First-principles data

- Ru₄IrRh₃Co₂ (space group C2, no. 5): DFT (PBEsol) density of states within about 0.4 eV of the Fermi energy 1.141 states/eV per atom, spin polarization ratio near the Fermi energy -2.04 %, maximum local spin moment 0.950 Bohr magnetons, excess enthalpy over a mechanical mixture of Immm Ru₂Rh₂Co and Immm Ru₂Ir₂Co -2.925 meV atom⁻¹
- CdSiP2 (space group I-42d), Ni substituting for Si, 1 in 8: PBEsol+U theoretical largest energy gap near the Fermi level 0.751 eV, theoretical HOMO-LUMO energy gap ΔE_HL 0.000 eV; vs experimental value: undoped CdSiP2 (chalcopyrite, I-42d): band gap 2.15 eV
- marcasite-type NiSe2 (space group Pnnm): r2SCAN+rVV10 V/N 17.6 A^3/atom; vs experimental value: NiSe2 (Pa-3): volume 17.65 Å³/atom (diffraction)
- AgCd₂GaS₂Se₂ (space group Pm, no. 6), Ge_Ga, 1 of 4 replaced: r2SCAN+SOC (remark: doubtful: it includes the strain energy of another functional's geometry) substitution energy 1.00 eV